Calculated properties

We ran PBEsol on Cu₂TlSe₂ in I4/mmm and found that its cell volume per atom is 20.0 Å³/atom. We ran LDA on Si₃Ge₃N₈ in P6̄ (remark: doubtful: it includes the strain energy of another functional's geometry) and found that its E_form is -1.01 eV per atom. We ran LAK on Fe2P-type Pd₂Si and found that its cell volume per atom is 14.8 Å³/atom. Experimentally, it has a volume of 13.94 Å³/atom (diffraction). We ran vdW-DF-cx on CdI2-type HfSe₂ and found that its cell volume per atom is 24.3 Å³/atom. We ran optB86b-vdW on SnMo₃Te₈ in Pmm2 (remark: doubtful: it includes the strain energy of another functional's geometry) and found that its E_form is -0.08 eV per atom. We ran PET-OMat-S (machine-learned potential) on a 2D sheet of CdMnCl₄ (+2% uniaxial strain in its plane, at right angles to a shortest lattice vector) and found that its strain energy per atom is 1.355 meV per atom and its σ_2D (uniaxial, tensile positive) is 0.511 N/m. We ran PBE+U on In₆Cr₂SnO₈ in Immm and found that its cell volume per atom is 17.5 Å³/atom. When Cu2HgBr4 in I-42m is calculated with GFN1-xTB (tight binding), the lowest q = 0 optical phonon frequency ν_opt (minus sign if imaginary) is 51.43 cm-1. When HfZr3Se8 in P-43m is calculated with HSE06@PBE, the calculated E_g (direct) is 1.528 eV. We ran LAK on GaAl₃As₃Sb in Ima2 and found that its directionally averaged hole effective mass (harmonic mean) is 0.229 m₀. When CrPCl in P6̄m2 (at 4 GPa) is calculated with rev-vdW-DF2, the cell volume per atom is 18.2 Å³/atom. We ran PBEsol on cubic LaCoO3 in Pm-3m (at 1.5 GPa) and found that its a-axis length is 3.768 Å, its D_calc is 7.628 g/cm^3, its ⟨d_NN⟩ is 2.040 Å, its smallest first-neighbour distance of cobalt is 1.884 Å, its longest center-to-vertex distance in the Co coordination polyhedron is 1.884 Å and its ΔV/V is -0.691 %. Experimentally, LaCoO3 (Pm-3m) at ambient pressure has a = 3.82 Å (diffraction). Experimentally, LaCoO3 (R-3c) at ambient pressure has a density of 7280 kg/m³ (298 K, from lattice constants). We ran LDA on SbNbAs2Cl2 in P3m1 (remark: doubtful: it includes the strain energy of another functional's geometry) and found that its E_form is -0.49 eV per atom. When a 2D sheet of WMoS₄ (+2% biaxial strain in its plane) is calculated with HSE06@PBE, the calculated band gap is 1.84 eV. When Hf₂NbTa₂C₅ in Imm2 is calculated with r2SCAN, the E_form is -0.93 eV per atom. When Li₂NbPO₆ in R3 is calculated with MACE-MPA-0 (machine-learned potential), the elastic stiffness constant C44 is 18.26 GPa, the VRH Poisson's ratio is 0.296, the longitudinal sound velocity v_l (polycrystalline) is 5.996 km s⁻¹, the speed of sound (shear waves, polycrystal) is 3.227 km s⁻¹ and the elastic Debye temperature θ_D is 496.0 K. When Li₂MgSb in P4/mmm is calculated with PBE, the bulk modulus is 36 GPa. When Sc₃CoB₂C₂ in Imm2 (+1% biaxial strain in the (010) plane) is calculated with PBEsol, the cell volume per atom is 11.8 Å³/atom. We ran rev-vdW-DF2 on Mn₅Co₃Pt₂ in P4/mmm and found that its net magnetic moment μ is 2.03 μB/atom. When MgTiS3 in P1 is calculated with AM05, the cell volume per atom is 19.8 Å³/atom. When NbW₃Se₈ in Pmm2 (+3.6% uniaxial strain along [100]) is calculated with GFN1-xTB (tight binding), the density of states within about 0.4 eV of the Fermi energy is 0.310 states/eV per atom, the strain energy per atom is 10.27 meV per atom and the σ (uniaxial, tension positive) is 4.658 GPa. When 6H-ZnS is calculated with GLLB-SC, the directionally averaged hole effective mass (harmonic mean) is 0.446 m₀. Experimentally, ZnS (phase not stated) has a hole mass of 0.58 m_e. We ran bond-order (force field) on wurtzite ZnTe in P63mc (+1.5% biaxial strain in the (0001) plane) and found that its cell volume per atom is 27.9 Å³/atom. Measurements on unstrained ZnTe (P63mc) find a volume of 27.59 Å³/atom (diffraction). We ran MACE-MPA-0 (machine-learned potential) on PbGe2C in R3m and found that its bulk modulus is 55 GPa.